pyrite-type GeN₂ / r²SCAN / V/N 8.6 Å³ per atom
cubic ordered BaTe₀.₇₅S₀.₂₅ (Pm-3m, cubic) / PET-MAD-S 1.6+D3(BJ) (machine-learned potential) / V/N 40.4 Å³ per atom
hexagonal ordered Ag₂PtIn₀.₅Al₀.₅ (P-6m2, hexagonal) / r²SCAN+SOC / V/N 18.2 Å³ per atom
trigonal ordered InAs₀.₂₅Sb₀.₇₅ (P3m1, trigonal) / LDA / V/N 32.2 Å³ per atom
rhombohedral GaAuBi₂ (R3m, rhombohedral), under 1.5 GPa pressure / r²SCAN+D4 / V/N 30.7 Å³ per atom
cubic Cu₅Ag (F-43m, cubic) / LDA / V/N 12.1 Å³ per atom
cubic Zn (Fm-3m, cubic) / PET-OMat-S (machine-learned potential) / V/N 15.2 Å³ per atom; vs experiment: Zn (P63/mmc): volume 15.21 Å³/atom (diffraction)
SiGe (C2/c) / PET-OMAD-S (machine-learned potential) / V/N 21.2 Å³ per atom
cubic BeZn₃Te₄ (P-43m, cubic), ε_biax = +0.75% in the (111) plane / PBEsol+D3(BJ) / V/N 25.7 Å³ per atom
MgHg3S4 (P-43m) / HSE12 / V/N 25.0 Å³ per atom
orthorhombic SrTi₂N₃ (Immm, orthorhombic) / MACE-MPA-0 (machine-learned potential) / V/N 12.8 Å³ per atom
monoclinic BaBiO₃ (C2/m, monoclinic), ε_biax = +2% in the (001) plane / PBEsol / V/N 16.7 Å³ per atom; vs experiment: unstrained BaBiO3 (C2/m): volume 16.51 Å³/atom (diffraction)
trigonal In₂AlNSb₂ (P3m1, trigonal), under 2 GPa pressure / r²SCAN / V/N 25.1 Å³ per atom
rhombohedral NaSnCl₃ (R3c, rhombohedral) / mBEEF / V/N 30.2 Å³ per atom
orthorhombic Al₂ZrO₅ (Cmcm, orthorhombic), ε_biax = +1% in the (001) plane / rigid-ion Morse (force field) / V/N 11.3 Å³ per atom
tetragonal ordered BaHf₀.₅Zr₀.₅O₃ (P4/mmm, tetragonal), ε_biax = -0.8% in the (001) plane / r²SCAN / V/N 14.5 Å³ per atom